First-principles data

Within HSE06@PBE, h-BN [P6₃/mmc, no. 194] ((0001) plane strained biaxially by -4.5%) is found to have a theoretical min. direct gap of 5.247 eV. Experimentally, BN (hexagonal layered, P63/mmc) has a smallest direct gap of 6.36 eV (film, 300 K, photocurrent excitation spectroscopy).
SrGa2HfO6 [R32] was studied in PBE, where its theoretical E_gap equals 3.4 eV.
Bi₂O₂Te [I4/mmm, no. 139] was studied in PBEsol, where its volume equals 20 Å³ per atom.
IrCo₃ [R3̄m, no. 166] was studied in PBEsol, where its net magnetization equals 1.4 μB per atom.
Within LDA, SnTiS₄ [P2/m, no. 10] is found to have an electronic DOS g(EF) of 0.183 states/eV per atom.
Within PBE, ZnAl [R3̄m, no. 166] is found to have a D(E) averaged from about 0.2 eV below to about 0.2 eV above EF of 0.339 states/eV per atom, an average Fermi velocity of 13.89 10⁵ m/s and a relative energy vs. the Cm polymorph of -3.85 meV atom⁻¹.
Within MACE-MPA-0 (machine-learned potential), TiCo₂Cu [P3m1, no. 156] is found to have a lowest optical-branch frequency at the BZ center (negative for an imaginary mode) of 83.54 cm⁻¹.
SrAl2HfO6 [R32] was studied in HSE06, where its theoretical E_gap equals 5.4 eV.
Ba₂ZrTiO₆ [P4/mmm, no. 123] (-0.8% uniaxial deformation along [110]) was studied in rigid-ion Morse (force field), where its volume equals 14 Å³ per atom.
Within LDA, CdSiCTe [P3m1, no. 156] is found to have a D(E) averaged from about 0.2 eV below to about 0.2 eV above EF of 0.275 states/eV per atom and an average Fermi velocity of 3.424 10⁵ m/s.
FeCo₂Pt [P6̄m2, no. 187] (same cell size and shape as FeCo₂Ni) was studied in PBEsol (remark: doubtful), where its net magnetization equals 0.7 μB per atom.
Within SCAN, FeCo [Pm3̄m, no. 221] (same cell size and shape as TiCo) is found to have a net magnetization of 2.5 μB per atom. As measured, unstrained FeCo (Pm-3m) has a saturation moment per atom of 2.4 μB (nearly complete atomic order).
Within PBE, WGeSi2O8 [Pm] is found to have an E_f of -2.1 eV per atom.
MnFe₄Co₃ [Pm, no. 6] (-1.5% uniaxial deformation along [001]) was studied in PET-OMat-S (machine-learned potential), where its energy difference ΔE with respect to the unstrained lattice equals 2.284 meV atom⁻¹ and its longitudinal stress in uniaxial tension (+) or compression (−) equals -4.356 GPa.
NaYF₄ [R3̄m, no. 166] (at p = 2.5 GPa) was studied in LDA, where its unit-cell edge length a equals 3.806 angstrom, its c-axis length equals 17.80 angstrom, its density ρ equals 4.191 g cm⁻³, its average nearest-neighbor distance equals 2.202 angstrom, its d_min(F–first shell) equals 2.107 angstrom and its longest F bond length in the first coordination shell equals 2.694 angstrom. Experimentally, NaYF4 (β, fluorite structure, Fm-3m) at ambient pressure has a density of 3.87 g/cm³ (298 K).
Hg₂AsBr [R3m, no. 160] was studied in PET-MAD-S 1.6 (machine-learned potential), where its volume equals 32 Å³ per atom.
Within PBEsol, rock-salt BaSe [Fm-3m] (+0.75% biaxial strain in the (001) plane) is found to have a density ρ of 4.982 g cm⁻³, an average nearest-neighbor distance of 3.283 angstrom, a d_min(Se–first shell) of 3.283 angstrom, a longest Se bond length in the first coordination shell of 3.314 angstrom and a perpendicular strain ε⊥ along the (001) normal of -0.207 %. Experiment gives unstrained BaSe (B1, Fm-3m) a density of 5.02 g/cm³.
TiSiC2 [P3m1] (+0.5% uniaxial strain along [0001]) was studied in PBEsol, where its unit-cell edge length a equals 3.236 angstrom, its c-axis length equals 5.082 angstrom, its density ρ equals 3.601 g cm⁻³, its average nearest-neighbor distance equals 1.915 angstrom, its d_min(C–first shell) equals 1.882 angstrom and its longest C bond length in the first coordination shell equals 2.110 angstrom.
Cs₃LuBr₆ [Fm3̄m, no. 225] (at p = 0.5 GPa) was studied in r2SCAN, where its unit-cell edge length a equals 12.08 angstrom, its density ρ equals 3.964 g cm⁻³, its average nearest-neighbor distance equals 3.092 angstrom, its d_min(Lu–first shell) equals 2.719 angstrom, its longest Lu bond length in the first coordination shell equals 2.719 angstrom and its relative change in volume ΔV/V0 equals -3.232 %.
Within r2SCAN, InS [Pnnm, no. 58] (starting from orthorhombic Pnnm) is found to have a unit-cell parameter b of 10.65 angstrom, a c-axis length of 3.962 angstrom, a density ρ of 4.901 g cm⁻³, an average nearest-neighbor distance of 2.524 angstrom and a minimum pair distance r_min around In sites of 2.524 angstrom. As measured, it has a = 4.443, b = 10.642, c = 3.94 Å (diffraction, on the paper's own axes) and a density of 5.18 g/cm³.
Within PBE+D3(BJ), LuGa₂AlO₆ [Cm, no. 8] is found to have a conduction-band effective mass of 0.33 m0.
Within HSE06, YIn₅N₆ [P2/m, no. 10] (same cell size and shape as YSc₅N₆) is found to have a theoretical E_gap of 1.7 eV.
Within HSE06@PBE, Ge₂CdZnO₄ [Pm, no. 6] is found to have a theoretical E_gap of 1.6 eV.
An isolated sheet of InGaSSe was studied in MS2 (remark: doubtful), where its electron affinity (EA) equals 4.5 eV.